{"compound": "AgSn2", "space_group": "I4/mcm", "method": "DFT (LDA)", "electronic density of states near the Fermi level (within about 0.4 eV) [states/eV per atom]": 0.412}
{"compound": "RuAgO4", "space_group": "I-4", "method": "DFT (r2SCAN)", "remark": "doubtful: it relaxed to a cell whose proportions differ from the given one's by over 8%", "electronic density of states near the Fermi level (within about 0.2 eV) [states/eV per atom]": 0.539, "near-E_F spin polarization [%]": 90.69, "largest atomic spin magnetic moment [μ_B]": 0.477}
{"compound": "RuPt", "space_group": "Pmma", "method": "r²SCAN+rVV10", "volume [Å³ per atom]": 14}
{"compound": "rocksalt burnt lime", "space_group": "Fm-3m", "method": "CAM-B3LYP", "volume [Å³ per atom]": 14, "measured": "volume 13.95 Å³/atom (298 K, diffraction)"}